DFT results

MgHfPb₂O₆ (F4̄3m, no. 216) was studied in HSE06, where its computed band gap equals 2.68 eV.
Ta₂SiSeTe (P3m1, no. 156) was studied in LDA, where its computed band gap equals 0.00 eV.
Sr2CuPBi (P21/m) was studied in HSE06, where its computed band gap equals 0.00 eV.
Pb₂CdZnSe₄ (Pm, no. 6) (at 0.5 GPa) was studied in DSH, where its computed band gap equals 2.12 eV.
Within mBJ, PdGa₂F₈ (C2/m, no. 12) (at 2 GPa) is found to have a computed band gap of 1.68 eV.
TaRh (Pnma, no. 62) was studied in HSE06, where its computed band gap equals 0.00 eV. Experimentally, TaRh (phase not stated) has a band gap of 0 eV (a metal, no gap).
Within PBEsol, MgCd₃Zn₂Se₆ (Cm, no. 8) is found to have a computed band gap of 0.88 eV.
BaNbP₂ (R3̄m, no. 166) was studied in rev-vdW-DF2, where its computed band gap equals 0.00 eV.
Tl₆WO₁₂ (R3̄, no. 148) (+4.5% shear strain between [11-20] and [0001]) was studied in HSE06, where its computed band gap equals 1.35 eV.
Within HSEsol, InAu₂Sb (P4/mmm, no. 123) is found to have a computed band gap of 0.00 eV.
SnS₂O₈ (C2/m, no. 12) (at 1 GPa) was studied in r2SCAN+rVV10, where its computed band gap equals 3.66 eV.
Within HSE06, Zr₂PtSiGe (I4/m, no. 87) (on the lattice of Ti2PtSiGe) is found to have a computed band gap of 0.00 eV.
Within HISS, CrMoFe2As4 (Pm) is found to have a computed band gap of 0.00 eV.
Mg₃MoO₆ (R3, no. 146) was studied in LDA, where its computed band gap equals 2.43 eV.
Mg₂Sc₆O (Fm3̄m, no. 225) (-3% biaxial strain in the (110) plane) was studied in r2SCAN, where its computed band gap equals 0.00 eV.
Within HSEsol, Sc₂Ni₉Ga (P4/mmm, no. 123) (+2.4% biaxial strain in the (001) plane, other dimensions held) is found to have a computed band gap of 0.00 eV.
Within r2SCAN, Mn₃FePd₄ (P2/m, no. 10) (-1% biaxial strain in the (001) plane) is found to have a computed band gap of 0.00 eV.
Within HSE06+D3(BJ), C₃₈H₄₀Cl₆N₆O₂S₂ (P1̄, no. 2) (at 0.5 GPa) is found to have a computed band gap of 1.02 eV.
Within r2SCAN, Zn₃N₂ (I4/mmm, no. 139) is found to have a computed band gap of 0.00 eV. Experiment gives Zn3N2 (Ia-3) an optical gap of 1.28 eV (film, optical transmission).
Fe7Co (Fm-3m) was studied in OFR2, where its computed band gap equals 0.00 eV.
Within PBEsol, SnSbSe₂ (P2₁/m, no. 11) (-1% biaxial strain in the (001) plane) is found to have a computed band gap of 0.00 eV.
Within r2SCAN+SOC, Hf₄MoN₄ (I4/m, no. 87) is found to have a computed band gap of 0.00 eV.
CsPbBr₃ (Cmcm, no. 63) (-2% uniaxial strain along [100]) was studied in revPBE0, where its computed band gap equals 4.53 eV.
Sn₂Ta₂O₇ (C2/m, no. 12) (+3% biaxial strain in the (001) plane) was studied in HSEsol, where its computed band gap equals 2.68 eV.
Na₂VS₂F (C2/m, no. 12) (+3.38% shear strain between [010] and [100]) was studied in LDA, where its computed band gap equals 0.00 eV.
Mn₄Fe₂GeSi (P4̄m2, no. 115) (-3.6% biaxial strain in the (001) plane) was studied in r2SCAN (remark: doubtful), where its computed band gap equals 0.00 eV.
Within HSE06, Pt₃Co₃Al₂ (Pmmm, no. 47) is found to have a computed band gap of 0.00 eV.
Within vdW-DF2, BaRhCoSnSi (Imm2, no. 44) (on the lattice of SrRhCoSnSi) is found to have a computed band gap of 0.00 eV.
Hg3Be2Se4Te (Imm2) was studied in HISS+SOC, where its computed band gap equals 0.86 eV.
Within HSE06, In4AlNSb4 (R3m) is found to have a computed band gap of 0.00 eV.
Within PBEsol, AgAuIn₂Te₈ (P1̄, no. 2) is found to have a computed band gap of 0.00 eV.
Ag₃AsSe₃ (R3c, no. 161) (+1.5% biaxial strain in the (0001) plane, other dimensions held) was studied in vdW-DF, where its computed band gap equals 1.10 eV.